HSE06 run on cubic IrRhAgGa (space group F4̄3m, No. 216) finished: calculated band gap = 0.00 eV
PBEsol run on In3AlP3As (space group R3m) finished: formation energy = -0.28 eV/atom
evGW0@r2SCAN run on tetragonal CdHgTe₂ (space group P4̄m2, No. 115), SL with (m, n) = (3, 3) finished: calculated band gap = 0.56 eV
r2SCAN run on monoclinic In₂C₃N₆ (space group C2/m, No. 12), under uniaxial strain of +3% in the [100] direction finished: lowest optical-branch frequency at the BZ center (negative for an imaginary mode) = -38.12 cm-1
HSE06 run on tetragonal LaCo₂GeP (space group I4mm, No. 107) finished: calculated band gap = 0.00 eV
mBJ run on rhombohedral AlBN₂ (space group R3m, No. 160), at 1.5 GPa finished: calculated band gap = 4.67 eV
HSE06 run on monoclinic lead hafnate (space group P2₁/m, No. 11) finished: calculated Eg^dir = 3.861 eV [experimental value: PbHfO3 (perovskite, Pbam): band gap 3.4 eV (optical measurement)]
SevenNet-l3i5+D3(BJ) (machine-learned potential) run on RbLiZn3O4 (space group Cm) finished: mean atomic volume = 12.9 Å^3/atom
WC run on In2PtAg (space group P4/mmm) (remark: doubtful: it relaxed to a cell whose proportions differ from the given one's by over 8%) finished: formation energy = -0.18 eV/atom
r2SCAN run on Sr2Zn3Al5 (space group P-4m2) finished: ρ(300 K) = 18.4 μΩ·cm
vdW-DF3-opt2 run on Pt3CdAg (space group P2/m) finished: mean atomic volume = 16.2 Å^3/atom
PBEsol run on tetragonal Al₅P₃Sb₂ (space group I4̄m2, No. 119) finished: calculated band gap = 0.65 eV